Computed values

Calculations on thortveitite-type Lu₂Si₂O₇(110) (5.3-Å-thick slab) with GGA-PBE yield a theoretical band gap of 3.44 eV. When bulk Lu2Si2O7 (C2/m) is measured, the optical gap is 7.15 eV (10 K, exciton peak in synchrotron VUV luminescence excitation).

With r²SCAN, we obtain for InN(110) [F-43m] (7.1-Å-thick slab) an electron affinity (EA) of 4.61 eV. In the lab, InN (P63mc) shows an electron affinity of 5.8 eV (approximate value).

Calculations on B1 CdO with GGA-PBEsol yield a formation energy of -1.06 eV per atom. In experiments on it, the formation enthalpy is -61.7 kcal/mol (monteponite, 298 K).

Calculations on MoSi2-type Au₂Al with DFT-LDA yield an average volume per atom of 15.9 Å3/atom.

Calculations on VCo₄Ni₃Si₄ [Pm] with GGA-PBEsol yield a cell parameter a of 4.921 Å, a cell length b of 3.652 Å and a c lattice constant of 7.171 Å.

With GGA-PBEsol, we obtain for Nb₂AsP(010) [Pc] (14.3-Å-thick slab) an electron affinity (EA) of 4.06 eV.

With DFT-LDA, we obtain for the (10-10) surface of cinnabar-type HgSe [P3121] (9.8 Å film) a theoretical smallest valence-to-conduction band gap at the same k-point of 1.042 eV. As measured, bulk HgSe (F-43m) has a band gap of 0.0 eV (zero-gap material).

With GGA-PBEsol, we obtain for VTiSi₂(010) [Cmmm] (4.2-Å-thick slab) an E_surf of 1.42 J/m².

Calculations on a neutral gallium vacancy (V_Ga) in GaAl₃O₆ [R3] (40 atoms per supercell) with GGA-PBE yield a theoretical largest gap near EF of 4.262 eV and a theoretical occupied-unoccupied gap of 0.000 eV. Measurements on GaAl3O6 (alloy, R-3c) find a band gap of 7.88 eV (film, XPS energy-loss onset).

With PET-OMat-S (machine-learned potential), we obtain for a neutral manganese antisite on the nickel site (Mn_Ni) in Heusler Ni₂MnIn (32-atom simulation cell, with respect to the elemental phases) a formation energy E_f of 0.97 eV.

Calculations on HfZr₂VN₄ [Cmmm] with MACE-MPA-0 (machine-learned potential) yield a bulk modulus B0 of 224 GPa.

Calculations on a 2D sheet of HfTe₂ [P-3m1] (3 monolayers) with PBE+D3(BJ) yield a D(E) averaged from about 0.2 eV below to about 0.2 eV above EF of 0.280 states/eV per atom.

Calculations on a tantalum substitutional on tungsten (Ta_W) (site 2 of 2) in NbW₂ReS₈ [Pmm2] (1 out of 4) with vdW-DF-C09 yield a D(E) averaged from about 0.4 eV below to about 0.4 eV above EF of 0.382 states/eV per atom.

Calculations on a nitrogen substitutional on oxygen (N_O) (next to 3 Al and 1 Cu) in AgCuAl₂O₄ [P-6m2] (1 out of 16) with GGA-PBE yield a cell parameter a of 2.909 Å, a c lattice constant of 11.85 Å, a ⟨d⟩ from the doped site to its 4 NNs of 1.904 Å and a volumetric strain based on volume per atom of 0.409 %.

With GGA-PBE, we obtain for the (11-20) surface of InBi [P63/mmc] (8.7 Å film) a WF of 4.43 eV.

With GGA-PBEsol, we obtain for Sc₃In₂N₅ [I4/mmm] an elastic stiffness constant C33 of 332.7 GPa, an elastic stiffness constant C44 of 139.2 GPa, a Poisson's ratio (Voigt–Reuss–Hill average) of 0.232, a longitudinal wave velocity of the polycrystalline aggregate of 7.775 km/s, a transverse wave speed cT in a polycrystalline solid of 4.594 km/s and an elastic Debye temperature θD of 666.3 K.

Calculations on InGaTe5 [I-4] with GGA-PBEsol yield a longitudinal wave velocity of the polycrystalline aggregate of 2.664 km/s, a transverse wave speed cT in a polycrystalline solid of 1.664 km/s and an elastic Debye temperature θD of 172.5 K.

With GGA-PBEsol, we obtain for cubic Mg₂Ge(111) (14.7-Å-thick slab) a valence band maximum below the vacuum level of 3.29 eV.

Calculations on Ta₂NbC₃(010) [Immm] (4.5-Å-thick slab) with GGA-PBE yield a theoretical band gap of 0.00 eV.

With r²SCAN, we obtain for the (110) surface of LiAlH4 [P-43m] (14.2 Å film) (remark: doubtful: it includes the strain energy of another functional's geometry) an E_surf of 0.24 J/m².

Calculations on the (001) surface of LaAsO3 [P21/m] (6.1 Å film) with GGA-PBE yield a mean nearest-neighbour distance of 1.943 Å, a distance between the top and bottom atomic planes of the slab of 4.577 Å and a shortest interatomic distance of 1.774 Å.

Calculations on xenotime YPO₄(110) (7.3-Å-thick slab) with r²SCAN yield a mean nearest-neighbour distance of 1.667 Å, a distance between the top and bottom atomic planes of the slab of 6.665 Å and a shortest interatomic distance of 1.529 Å.

With GGA-PBEsol, we obtain for a cadmium substitutional on sodium (Cd_Na) (site 1 of 2) in Na₃PaF₈ [I4/mmm] (1 out of 6) a cell parameter a of 5.471 Å, a c lattice constant of 10.93 Å, a ⟨d⟩ from the doped site to its 8 NNs of 2.332 Å and a volumetric strain based on volume per atom of 1.257 %.

Calculations on alpha-LiAlO₂(11-20) [R-3m] (11.2-Å-thick slab) with GGA-PBEsol yield an electron affinity (EA) of 2.23 eV.

Calculations on a lanthanum substitutional on strontium (La_Sr) in cubic perovskite SrTiO₃ (25% La substitution) with SCAN (remark: doubtful: the moment doesn't fit the electron count, so bands are partly filled on this k-mesh) yield a total magnetic moment per cell of 0.621 μ_B and a highest spin moment of any atom of 0.148 μ_B.

Calculations on a 2D sheet of BaSnF₄ with HSE06@PBE yield an electron affinity (EA) of 1.22 eV.

With GGA-PBEsol, we obtain for a bismuth substitutional on germanium (Bi_Ge) (site 5 of 6) in SiGe [P3m1] (1 out of 18) a cell parameter a of 3.957 Å, a c lattice constant of 19.34 Å, a ⟨d⟩ from the doped site to its 4 NNs of 2.673 Å and a volumetric strain based on volume per atom of 1.939 %.

With GGA-PBEsol, we obtain for a neutral aluminum vacancy (V_Al) (site 1 of 4) in Al₄HfZrC₅ [R3m] (33 atoms per supercell) an average outward displacement of the defect's nearest neighbors of 0.130 Å and a largest host-atom relaxation distance of 0.135 Å.

Calculations on Co₃Cu [P-6m2] with EAM (force field) yield an arithmetic mean of the Voigt and Reuss shear moduli of 64.02 GPa, a Hill-averaged Young's modulus of 170.0 GPa, an elastic stiffness constant C11 of 251.4 GPa, an elastic stiffness constant C12 of 139.8 GPa, an elastic stiffness constant C13 of 96.53 GPa and an elastic stiffness constant C33 of 308.5 GPa.

Calculations on a 2D sheet of 2H epsilon-GaSe (1 ML) with PBE+D3(BJ) yield a valence band maximum below the vacuum level of 5.83 eV. Experiment gives GaSe (P-6m2) an ionisation energy of 5.4 eV (ultraviolet photoemission in ultrahigh vacuum).

With GGA-PBEsol, we obtain for CuSn₄(110) [Ccce] (8.3-Å-thick slab) a theoretical band gap of 0.00 eV.

Calculations on orthorhombic MnP [Pnma] with GGA-PBE yield a D(E) averaged from about 0.2 eV below to about 0.2 eV above EF of 0.519 states/eV per atom, a spin polarisation in the vicinity of the Fermi level of -49.68 % and a highest spin moment of any atom of 1.434 μ_B. Measurements on it find an ordered moment of 1.3 μB (for Mn).